- CdSnS2 (P4/mmm): SCAN volume 22 Å³/atom
- InAl5N4As2 (R3), +2.4% biaxial strain in the (0001) plane: r²SCAN volume 16 Å³/atom
- tungsten(VI) oxide (P2<sub>1</sub>/c): PET-MAD-S 1.6 (machine-learned potential) volume 13 Å³/atom; vs experimental value: WO3 (P4/nmm): volume = 13.83 Å³/atom (diffraction)
- Mo<sub>2</sub>Rh (Fd-3m): r²SCAN volume 16 Å³/atom